As measured, Nb3Rh (Pm-3n) has a band gap of 0 eV (a metal, no gap). At the LDA level, Nb3Rh (space group No. 223) shows a calculated bandgap of 0.0 eV.